Computed values

1. Na2ZnSiO4 [Pc], +1.2% biaxial strain in the (001) plane: revPBE calculated band gap 3.57 eV
2. GaAl2B3N6 [Amm2], at 3 GPa: HSE06@PBE calculated band gap 3.32 eV
3. AlB$_{3}$N$_{4}$ [P$\bar{4}$m2, #115], -3% (110) biaxial strain: GFN1-xTB (tight binding) calculated band gap 2.64 eV
4. In4AlAs3Sb2 [Cm]: PW91 calculated band gap 0.00 eV
5. LuAu2In [Fm-3m]: revTPSS calculated band gap 0.00 eV
6. Li$_{2}$SrSnS$_{4}$ [I$\bar{4}$2m, #121], uniaxial [100] strain of +2.4%: r2SCAN meta-GGA calculated band gap 2.98 eV [experiment: unstrained Li2SrSnS4 (tetragonal, I-42m): band gap 3.1 eV]
7. Hf4SSeTe6, sheet, keeping the Mo4SSeTe6 lattice: DFT-LDA calculated band gap 0.00 eV
8. SnTiO$_{2}$Se [Pmm2, #25], external pressure of 20 GPa: HSE06 hybrid DFT calculated band gap 0.00 eV
9. NiIn$_{4}$ [Ccce, #68], +2% (001) biaxial strain: DFT (PBE) calculated band gap 0.00 eV
10. SnPtS$_{2}$Se$_{2}$ [P3m1, #156]: rVV10 calculated band gap 0.00 eV
11. L12 TiCo$_{3}$ [Pm$\bar{3}$m, #221]: DFT (PBE) calculated band gap 0.00 eV
12. La3Ag3Si2Ge [P-6], +1% biaxial strain in the (0001) plane, other dimensions held: r2SCAN meta-GGA calculated band gap 0.00 eV
13. LiAgIn$_{2}$S$_{4}$ [I$\bar{4}$, #82]: PBE0@PBE calculated band gap 3.04 eV
14. GeSe2 [P42/mnm]: DFT (PBEsol) calculated band gap 0.00 eV [experiment: GeSe2 (P21/c): band gap 2.74 eV (at an unstated temperature)]
15. ordered CdS$_{0.5}$Se$_{0.5}$ [I2$_{1}$2$_{1}$2$_{1}$, #24]: DFT-LDA calculated band gap 0.48 eV
16. CuScZr$_{2}$ [Pmm2, #25], external pressure of 6 GPa: vdW-DF-C09 calculated band gap 0.00 eV
17. ordered ZnS$_{0.5}$Se$_{0.5}$ [P3m1, #156], uniaxial [11$\bar{2}$0] strain of +1.5%: LDA (VWN) calculated band gap 1.09 eV
18. LuTlPI [R3m, #160], -2.4% (0001) biaxial strain: HSE06@PBE calculated band gap 2.31 eV
19. elpasolite-type Cs$_{2}$AgInF$_{6}$: DFT (PBEsol) calculated band gap 1.91 eV
20. CaMg$_{2}$N$_{2}$ [P$\bar{3}$m1, #164]: GW (G0W0 from PBE) calculated band gap 2.97 eV [experiment: band gap 3.2 eV (trigonal P-3m1, powder, 300 K, diffuse reflectance)]
21. MgZn$_{2}$O$_{3}$ [Cm, #8], +3.6% (100) biaxial strain: mBJ calculated band gap 3.13 eV [experiment: MgZn2O3 (alloy, P63mc): band gap 3.99 eV (film, optical transmission)]
22. berlinite (AlPO$_{4}$): HSE06@PBE calculated band gap 7.61 eV [experiment: AlPO4 (phase not stated): optical gap 8.1 eV]
23. ScYN$_{2}$ [P4/mmm, #123]: HSE06 hybrid DFT calculated band gap 0.95 eV
24. ordered Ga$_{0.25}$Al$_{0.75}$As [Pm, #6]: GW (G0W0 from PBE) calculated band gap 1.78 eV [experiment: Ga0.25Al0.75As (alloy, F-43m): band gap 2.0 eV (300 K, indirect, Schottky barrier photoresponse)]